PBEsol predicts that neutral interstitial H in ilmenite-type lithium metaniobate (40-atom cell, from the pure elements) has a defect formation energy of 1.0 eV. HSE06+D3(BJ) predicts that InGa4P5 in I-4 has a calculated energy gap of 2.4 eV. PET-MAD-S 1.6 (machine-learned potential) predicts that CuAu-type LiBi has a formation enthalpy of -0.4 eV atom⁻¹. r2SCAN+rVV10 gives a sheet of GeSb2Te4 in R3m (2 layers) (remark: doubtful) a valence band maximum below the vacuum level of 5.2 eV. PBE gives a neutral vacancy on the O sublattice (site 4 of 4) in hafnium zirconate (HfZrO4) in Pc (24-atom cell, from the pure elements) (remark: doubtful: it includes the strain energy of another functional's geometry) a defect formation energy of 5.8 eV. PBEsol predicts that a neutral vacancy on the Si sublattice (site 2 of 2) in Ge2Si in P3m1 (under +4.5% of biaxial strain in the (0001) plane ({111} on the underlying cubic axes), 24-atom cell, Ge-rich) has a defect formation energy of 2.4 eV. HSE06@PBE gives a neutral Se vacancy (3-fold site) in Sb4Se3Te3 in P-1 (30-atom cell) a calculated widest gap in the density of states around E_F of 0.366 eV and a calculated E_gap (HOMO-LUMO) of 0.366 eV. As measured, undoped Sb2Se1.5Te1.5 (alloy) has an optical gap of 0.09 eV (optical properties). HSE06 predicts that a 2D sheet of tellurantimony (diantimony tritelluride) (3 layers) has a valence band maximum below the vacuum level of 4.9 eV. PBEsol predicts that the (010) surface of MgCd3S2Se2 in Cm (10.5 Å film) has a valence band maximum below the vacuum level of 5.9 eV. PBE+D3(BJ) gives BiNbTe3Se in Pmn2_1 an average Se nearest-neighbor distance of 2.610 angstrom. PBE+D4 gives zinc blende cadmium(II) selenide (1 1 0) (6.5 Å film) a surface formation energy of 0.5 J/m^2. PBEsol predicts that the (1 1 0) surface of zinc monoselenide (ZnSe) (10.0 Å film) has a valence band maximum below the vacuum level of 5.6 eV. In the lab, it shows an ionisation energy of 6.82 eV ((110) face). AM05 predicts that Ti3NbB4 in Pm (under -2.4% of biaxial strain in the (010) plane (on the ordered crystal's own axes)) has a mean density of states in a window of roughly ±0.4 eV centred on E_F of 0.469 states/eV per atom. PET-MAD-S 1.6+D3(BJ) (machine-learned potential) gives In3AlGa2N6 in Cm a formation enthalpy of -0.5 eV atom⁻¹. PBEsol predicts that the (110) surface of VMn in Pm-3m (11.9 Å film) (remark: doubtful: it includes the strain energy of another functional's geometry) has a surface formation energy of 3.5 J/m^2. PBEsol gives Ge3Sn2Si3 in Cm an energy of mixing ΔE_mix (reference states: Ge3Si5 and Ge3Sn5, both in space group Cm) of 49.95 meV atom⁻¹. PBE predicts that neutral interstitial As in In2GaPAs2 in P3m1 (24-atom cell, from the pure elements) (remark: doubtful) has a defect formation energy of 2.1 eV. WC predicts that Fe at the Mo position in TaMoTe4 in P-6m2 (1 in 4) (remark: doubtful: the average over energy may be far from the value at the Fermi level itself, and can even change the other way) has a mean density of states in a window of roughly ±0.4 eV centred on E_F of 0.565 states/eV per atom. MACE-MPA-0 (machine-learned potential) predicts that Mg2CdZnS2O2 in Pm has a shear sound speed (polycrystalline) of 2.674 km/s and a Debye temperature from elastic wave velocities of 342.4 K. PET-OMat-S (machine-learned potential) gives TaVWN3 in P-6 a formation enthalpy of -0.9 eV atom⁻¹. PET-OMAD-S (machine-learned potential) predicts that Al3PSbAs in Cm has a compression modulus of 65 GPa. LDA gives KNi2Se2 (1 0 0) in I4/mmm (7.7 Å film) a mean density of states in a window of roughly ±0.2 eV centred on E_F of 1.031 states/eV per atom. PBEsol gives Al2GeSiO7 (0 1 0) in Cm (11.8 Å film) a valence band maximum below the vacuum level of 7.1 eV. PBEsol+SOC gives indium metal (In) in P6_3/mmc a calculated energy gap of 0.0 eV. Measurements on In (I4/mmm) find a band gap of 0 eV (a metal, no gap). optB88-vdW predicts that ε-Ag3Sn has a formation enthalpy of 0.0 eV atom⁻¹. In experiments on it, the formation enthalpy is -18.8 kJ/mol (extrapolated from measurements at 327 to 427 K, at 298 K, by electromotive force measurements). PBEsol gives a neutral As vacancy (site 3 of 3) in In3Ga3PAs5 in R3 (24-atom cell) a calculated E_gap (HOMO-LUMO) of 0.000 eV. MACE-MPA-0 (machine-learned potential) predicts that Na8Ti3SnO12 in C2 has a formation enthalpy of -2.4 eV atom⁻¹. PBE predicts that a 2D sheet of TiSnSe4 in P2/m (2 layers) has a mean density of states in a window of roughly ±0.2 eV centred on E_F of 0.221 states/eV per atom. PBE gives WAlN2 in P3m1 (remark: doubtful: it includes the strain energy of another functional's geometry) a formation enthalpy of -0.8 eV atom⁻¹. r2SCAN gives a neutral lattice vacancy (site 1 of 2) in dhcp aluminium (36-atom cell, from the pure elements) (remark: doubtful) a defect formation energy of 0.8 eV. r2SCAN+rVV10 predicts that the (0 0 1) surface of white tin (elemental tin) (8.7 Å film) (remark: doubtful) has a WF of 4.1 eV. When Sn (I41/amd) is measured, the work function is 4.42 eV. r2SCAN gives the (11-20) surface of zinc tin nitride (ZnSnN2) in P3m1 (6.8 Å film) an EA of 5.1 eV.